First-principles data

Ca5Cd (C2/m); DFT-PBEsol; Debye temperature Θ_D from the average sound velocity 203.2 K
face-centered cubic iridium, (110) biaxial strain, ε = +1.5%; DFT (r2SCAN); V/N 14.6 Å³ per atom; vs measured: unstrained Ir (Fm-3m): volume 14.15 Å³/atom (diffraction)
Hf2TeSeH2Br2 (Pm); HSE06+D3; calculated density 7.572 g/cm^3; nearest-neighbor distance averaged over all atoms 2.403 Å; lattice parameter along the a axis 6.194 Å; lattice parameter b 3.585 Å; c 7.453 Å; ∠(a, c) of the conventional cell 106.1 deg
Ru3Pd3Al5Sn (Cmm2), on the lattice of Ru3Pd3Al5Ga; MS-PBEl; density of electronic states g(E) within roughly 0.4 eV on either side of the Fermi level 0.217 states/eV per atom
Mg2Sc3MnS8 (R-3m); DFT-PBEsol; density of electronic states g(E) within roughly 0.4 eV on either side of the Fermi level 0.158 states/eV per atom; spin polarization near E_F 80.12 %; maximum local spin moment 3.609 μB
Li2CaMgI6 (R3); SevenNet-l3i5 (machine-learned potential); lowest zone-center optical phonon frequency (negative if imaginary) 41.26 1/cm
Tl2TaSCl5 (I4mm); LAK; m_e* 1.57 mₑ
NbW7 (P4/mmm), at 12 gigapascals; r2SCAN+SOC; V/N 15.5 Å³ per atom
monoclinic tetrabromomethane, at 4 gigapascals; r2SCAN+rVV10; V/N 23.7 Å³ per atom; vs measured: CBr4 (C2/c) at ambient pressure: volume 31.88 Å³/atom (diffraction)
Ir7Ag (Fm-3m); DFT-PBEsol; ν_H 0.287; v_L (polycrystal) 5.207 km/s; v_t (polycrystal) 2.846 km/s; Debye temperature Θ_D from the average sound velocity 389.2 K
H-type lanthanum pyrosilicate (P-1), -1.6% [010] uniaxial strain; DFT (r2SCAN); lattice parameter along the a axis 6.835 Å; lattice parameter b 6.765 Å; c 12.55 Å; calculated density 5.149 g/cm^3; nearest-neighbor distance averaged over all atoms 1.763 Å; minimum distance from O to its nearest neighbors 1.598 Å; vs measured: La2Si2O7 (P-1): a = 6.811, b = 6.866, c = 12.502 Å (single crystal, single-crystal diffraction, on the paper's own axes); unstrained La2Si2O7 (type G (pseudo-orthorhombic, P21/n), P21/c): density 4.61 g/cm³ (powder, 293 K, pycnometer)
tetrachlorosilane (I-43m), at 1.5 gigapascals; HSE06+D3; calculated bandgap 7.20 eV
ordered PbS0.5Se0.25Te0.25 (I-42m); DFT-PBEsol (remark: doubtful: the gap is so narrow that the bands may be crossed or inverted); calculated minimum direct band gap 0.500 eV
Sn4Se3Te, sheet, +0.75% biaxial strain in its plane; GLLB-SC; calculated minimum direct band gap 1.916 eV
Ba2PbTe3 (P-3m1); DFT (r2SCAN); heat of formation -1.56 eV per atom
C10H6Cl2N2S2 (P-1), at 2 GPa; PET-OMAD-S+D3(BJ) (machine-learned potential); V/N 10.6 Å³ per atom; vs measured: C10H6Cl2N2S2 (P-1) at ambient pressure: volume 12.72 Å³/atom (153 K, diffraction)
Ti2SiMoC4 (C2/m); DFT-PBEsol (remark: without LO-TO splitting); highest phonon wavenumber at q = 0 (without LO–TO splitting) 760 1/cm
CrPt4NiP (P4/mmm); AM05 (remark: doubtful: it includes the strain energy of another functional's geometry); heat of formation -0.31 eV per atom
RhNiCu3Al5 (P4mm); DFT (LDA); density of electronic states g(E) within roughly 0.2 eV on either side of the Fermi level 0.314 states/eV per atom
C9H4BrN3S2 (P21/c); DFT (LDA); harmonic average of the effective mass of holes over crystal directions 4.553 mₑ
Sc2GeAt2 (R-3m), -2% biaxial strain in the (0001) plane; r2SCAN+D3(BJ); density of electronic states g(E) within roughly 0.2 eV on either side of the Fermi level 0.123 states/eV per atom; E_strain 8.415 meV per atom; mean in-plane stress σ_∥ (positive = tensile) -2.165 GPa
TaAu2Cu (P4/mmm); EAM (force field) (remark: doubtful: it relaxed to a cell whose proportions differ from the given one's by over 8%); single-crystal elastic constant C44 61.31 GPa; ν_H 0.421; v_L (polycrystal) 3.054 km/s; v_t (polycrystal) 1.127 km/s; Debye temperature Θ_D from the average sound velocity 149.8 K
Al6BSb7 (R3m); PET-OMat-S (machine-learned potential); single-crystal elastic constant C44 25.99 GPa; ν_H 0.266; calculated Vickers hardness (empirical relation) 4.338 GPa; v_L (polycrystal) 4.604 km/s; v_t (polycrystal) 2.599 km/s; Debye temperature Θ_D from the average sound velocity 281.5 K
V3Al (Pm-3n); DFT (r2SCAN); V/N 13.7 Å³ per atom
Mo3Co2NiSi3 (P3m1); hybrid DFT (HSE06); V/N 13.9 Å³ per atom
Cs2GeCl5Br (I4mm); PET-MAD-S 1.6 (machine-learned potential); single-crystal elastic constant C44 8.47 GPa; ν_H 0.285; v_L (polycrystal) 2.361 km/s; v_t (polycrystal) 1.294 km/s; Debye temperature Θ_D from the average sound velocity 136.2 K
In3NbO7 (C2221); DFT-PBEsol; m_e* 0.25 mₑ
TaWS2Te2 (P3m1); DFT (LDA) (remark: doubtful: the average over energy may be far from the value at the Fermi level itself, and can even change the other way); density of electronic states g(E) within roughly 0.4 eV on either side of the Fermi level 0.498 states/eV per atom
ZrS3 (Cmcm), at 1.5 GPa; DFT (LDA); calculated minimum direct band gap 0.734 eV; vs measured: ZrS3 (ZrSe3 type, P21/m) at ambient pressure: smallest direct gap 2.57 eV (single crystal, E perpendicular to b, optical absorption)
NiZn7 (Fm-3m), (111) biaxial strain, ε = -1.2%; PET-OMAD-S (machine-learned potential); V/N 12.9 Å³ per atom
ZnInAsSe (R3m); WC (remark: without LO-TO splitting); highest phonon wavenumber at q = 0 (without LO–TO splitting) 232 1/cm
Na2MnS2 (Ibam), at the lattice parameters of Na2CoS2; DFT (LDA); density of electronic states g(E) within roughly 0.2 eV on either side of the Fermi level 0.209 states/eV per atom; spin polarization near E_F 13.50 %; maximum local spin moment 4.394 μB